Computed values

| Compound | Space group | Case | Functional | Remark | Result | measured |
|---|---|---|---|---|---|---|
| CsBrI2 | R-3m, No. 166 | - | DFT-r2SCAN | - | calculated density 4.193 g/cm3; mean NN distance 3.047 angstrom; lattice parameter along the a axis 6.938 angstrom; cell length c 13.30 angstrom; d_avg (I site to first-shell neighbours) 2.769 angstrom | - |
| Ag2PbSiTe4 | I-42m | on the lattice of Ag2CdSiTe4 | r2SCAN+SOC | - | computed band gap 0.27 eV | - |
| HfPd2Al intermetallic | P6_3/mmc, No. 194 | - | DFT-PBEsol | - | lowest Γ-point phonon frequency excluding acoustic modes (imaginary reported as negative) 84.65 cm-1; ab-plane electron-phonon resistivity at room temperature 18.03 uOhm cm; phonon resistivity ρph parallel to c at room temperature 32.49 uOhm cm; electron-phonon coupling parameter 0.408; electron MFP at room temperature 6.232 nm | HfPd2Al (Fm-3m): electron–phonon coupling constant = 0.68 (polycrystal, by McMillan's formula, inverted McMillan formula from Tc and the Debye temperature) |
| Ge3SeTe2 | P3m1 | -1.2% biaxial strain in the (0001) plane | GLLB-SC | - | computed band gap 0.67 eV | - |
| calcium indium bromide CaInBr3 | Cmcm, No. 63 | - | DFT-PBEsol | - | computed Eg (direct) 3.059 eV | - |
| LaWN3 | Pmc21 | - | SevenNet-l3i5 (machine-learned potential) | - | volume per atom 13.3 Å3/atom | - |
| ScAl3N4 | Pm | - | DFT-PBEsol | - | ΔHf -1.48 eV/atom | - |
| SnNa2TeO6 | R-3, No. 148 | - | CAM-B3LYP+SOC | without LO-TO splitting | ω_max(Γ) 865 cm-1 | - |